First-principles data

Li2PtSi3 (space group P63/mmc) / DFT-r2SCAN / modulus of rigidity: 67 GPa / modulus of elasticity in tension: 169 GPa
tetragonal SiTe₂ (space group I4̄2d) / r²SCAN+rVV10 / density: 4.73 g/cm^3 / energy above the lowest-energy combination of other phases: 3 meV atom⁻¹ / E_coh: 3.35 eV per atom [experiment: SiTe2 (phase not stated): density = 4.39 g/cm³]
hexagonal CuBa₂Si₃(101̄1) (space group P6/mmm) / r²SCAN+rVV10 / γ_surf: 1.1 J/m^2
triclinic Re₃W₂O₂N₈H₅ (space group P1) / r²SCAN+rVV10 / mean atomic volume: 9 Å³/atom
rhombohedral Cd₃TeO₆ (space group R3̄) / DFT-r2SCAN / modulus of rigidity: 42 GPa / modulus of elasticity in tension: 114 GPa
hexagonal Ta₃CsO₆ (space group P6₃/mcm) / DFT-r2SCAN / E_form: -2.6 eV per atom
orthorhombic SrLiSb (space group Pnma) / an optimally tuned hybrid (PBE-based, with a spin-orbit correction) / offset of the lowest direct gap above the band gap, calculated with the optimally tuned hybrid: 0.00 eV
tetragonal Zn₄VZr (space group P4/mmm), Hᵢ / DFT-r2SCAN / E_bind (single H interstitial): 0.18 eV / V(host + one H atom) − V(host): 2.3 Å3 / M_tot(host cell + one H atom) − M_tot(host cell): 0.17 μB / net magnetic moment reduction caused by one added H atom: -0.17 μB
monoclinic Bi₂CaO₄ (space group C2/m) / r²SCAN+U / mean atomic volume: 18 Å³/atom
trigonal Al₁₃SbP₁₀S₃ (space group P3) / r²SCAN+rVV10 / mean atomic volume: 21 Å³/atom
chalcopyrite-type CuPN₂ / DFT-HSE06 / theoretical electronic band gap: 3.3 eV
hexagonal BiNiLi(101̄2) (space group P6₃/mmc), no spin / r²SCAN+rVV10 / electron work function: 4.0 eV
Ca3V2O8 (space group R-3m) / GW (G₀W₀@r²SCAN) / theoretical electronic band gap: 5.8 eV [experiment: Ca3V2O8 (R3c): optical gap = 3.55 eV (powder, UV-vis diffuse reflectance onset)]
rhombohedral CdHgTeS(112̄0) (space group R3m) / RPBE (remark: relaxed again to a volume 13% larger than its try's) / hydrogen adsorption energy calculated with the RPBE functional: 0.61 eV
monoclinic Ce₃La₆N₁₀ (space group C2/m), Heᵢ / DFT-PBEsol / E_bind (single He interstitial): -0.26 eV / V(host + one He atom) − V(host): 1.3 Å3 / M_tot(host cell + one He atom) − M_tot(host cell): 0.00 μB
cubic YAgCs₂Cl₆(110) (space group Fm3̄m), against: InP / band alignment (HSE06, as a correction to r²SCAN+rVV10) (remark: about 1.4 eV more on a face of like energy) / HSE06 conduction band offset relative to InP for the most stable surface: 2.02 eV
rhombohedral Zn₂NiB₂F₁₄ (space group R3̄) / DFT-r2SCAN / ε_elec from r2SCAN: 2.70
orthorhombic Cs₂GeCl₄ (space group Fmm2) / derived from HSE06, and from the study of self-trapping (r²SCAN+rVV10, with the carrier's self-interaction removed) / theoretical energy gap minus the level depth of the self-trapped hole polaron: 1.63 eV
rhombohedral Zr₈Hf₈C₁₂F₉(0001) (space group R3) / RPBE / DFT-RPBE CO adsorption energy: -0.02 eV
tetragonal Pd₄MnI (space group I4/mmm) / DFT-r2SCAN / E_form: -0.2 eV per atom
LaNiIrGa2 (space group P4/nmm), (103) surface / DFT-r2SCAN / r²SCAN adsorption energy E_ads of molecularly adsorbed CH₄: -0.21 eV
Sr2FeScO5 (space group P21/c) / r²SCAN+U / E_form: -3.0 eV per atom
cubic Sn₂La₂O₇ (space group Fd3̄m) / DFT-HSE06 / theoretical smallest direct band-gap energy E_g,dir: 4.39 eV [experiment: band gap = 4.5 eV (pyrochlore)]
tetragonal Ta₃Ru₂O₁₀(110) (space group P4₂/mnm) / DFT-r2SCAN / electron work function: 5.3 eV